With GGA-PBEsol, we obtain for Al5 Cu3 Hg1 Mn3 (space group No. 99) a net magnetic moment of 0.55 μB per atom.
With GGA-PBE, we obtain for Re1 S3 Se1 W1 (space group No. 156) a net magnetic moment of 0.08 μB per atom.
Calculations on Al12 Cr1 Mo1 Ti2 (space group No. 123) (uniaxial strain ∥ [100]: +2.25%, transverse dimensions constant) with r²SCAN yield a net magnetic moment of 0.13 μB per atom.
With r²SCAN, we obtain for hexagonal Mn3Ga (remark: not the ground state) a net magnetic moment of 2.15 μB per atom. Experimentally, it has a saturation moment per atom of 0.015 μB (Ni3Sn type (D0_19), 0 K, from saturation magnetization).
Calculations on Co1 F1 O4 Se1 (space group No. 15) with r²SCAN yield a net magnetic moment of 0.00 μB per atom.
With r2SCAN+rVV10, we obtain for Hf2TiCrN4 (space group P2/m) (+3% biaxial strain in the (100) plane) a net magnetic moment of 0.27 μB per atom.
With GGA-PBEsol, we obtain for Cd1 Ni2 O4 (space group No. 141) a net magnetic moment of 0.28 μB per atom.
With RPBE+D3, we obtain for CdCuO2 (space group P3m1) (+2.4% uniaxial strain along [0001], other dimensions held) a net magnetic moment of 0.18 μB per atom.
Calculations on Mn2Te3O9 (space group P63/m) with r²SCAN yield a net magnetic moment of 0.57 μB per atom.
With optB88-vdW, we obtain for Fe6 Ni1 Pt1 (space group No. 123) (biaxial ε_∥ = -2%, (001) plane) a net magnetic moment of 2.08 μB per atom.
Calculations on Al1 B4 In1 Mn4 (space group No. 65) with AM05 yield a net magnetic moment of 0.36 μB per atom.
With GGA-PBE, we obtain for Ni5 Sn1 Y1 (space group No. 62) a net magnetic moment of 0.00 μB per atom.
Calculations on Ca1 Mn2 O4 (space group No. 15) with revPBE yield a net magnetic moment of 0.00 μB per atom.
Calculations on CdI2-type FeBr2 with PW91 yield a net magnetic moment of 1.33 μB per atom. In experiments on FeBr2 (P-3m1), the saturation moment per atom is 1.416 μB (in a saturating field, 4.2 K, magnetization above the metamagnetic transition at 3.15 T).
With GGA-PBEsol, we obtain for Ba2RuTaO6 (space group Fm-3m) a net magnetic moment of 0.10 μB per atom.
With GGA-PBEsol, we obtain for Mn3 Sn2 V3 (space group No. 38) a net magnetic moment of 0.36 μB per atom.
Calculations on Cs1 Ga1 O6 Re2 (space group No. 123) ([100]–[001] shear strain: +3.38%) with GGA-PBE yield a net magnetic moment of 0.03 μB per atom.
Calculations on Ca2 S6 V1 Zr1 (space group No. 164) with GGA-PBE yield a net magnetic moment of 0.07 μB per atom.
Calculations on Cr1 O1 Pd1 Se1 (space group No. 6) (uniaxial strain ∥ [100]: +3%) with DFT-LDA yield a net magnetic moment of 0.00 μB per atom.
With r²SCAN, we obtain for P1 S3 Ti1 (space group No. 148) (at the lattice parameters of TiPSe3) a net magnetic moment of 0.20 μB per atom.
With GGA-PBE, we obtain for As2 Co4 Lu1 (space group No. 31) a net magnetic moment of 0.00 μB per atom.
With r2SCAN+rVV10, we obtain for Li1 Ni1 O7 P2 (space group No. 5) (biaxial ε_∥ = +1.6%, (100) plane) a net magnetic moment of 0.09 μB per atom.
Calculations on La2 Mo1 N2 O2 (space group No. 187) (P = 5 GPa) with GGA-PBE yield a net magnetic moment of 0.15 μB per atom.
Calculations on Co2 Fe1 Mo1 P2 (space group No. 189) (uniaxial strain ∥ [0001]: +1%) with GGA-PBE yield a net magnetic moment of 0.43 μB per atom.
With DFT-LDA, we obtain for Fe1 Ni6 Pt1 (space group No. 25) (biaxial ε_∥ = +0.5%, (001) plane) a net magnetic moment of 0.85 μB per atom.
With HSE03, we obtain for CrMn3Te4 (space group C2/m) a net magnetic moment of 0.12 μB per atom.
Calculations on Ca1 Co1 La1 O4 (space group No. 19) with r²SCAN yield a net magnetic moment of 0.29 μB per atom.
With GGA-PBE, we obtain for Cu5 Ni1 (space group No. 187) a net magnetic moment of 0.02 μB per atom.
Calculations on Cl1 Mn2 P1 (space group No. 187) with GGA-PBE yield a net magnetic moment of 0.00 μB per atom.
With r²SCAN, we obtain for Cr1 N1 (space group No. 139) (-4.5% (001) biaxial strain, out-of-plane dimension fixed) a net magnetic moment of 0.00 μB per atom.
Calculations on As1 Br1 Fe2 (space group No. 187) (P = 10 GPa) with GGA-PBEsol yield a net magnetic moment of 0.93 μB per atom.
With DFT-LDA, we obtain for VFe3N (space group Pm-3m) (remark: doubtful) a net magnetic moment of 0.18 μB per atom.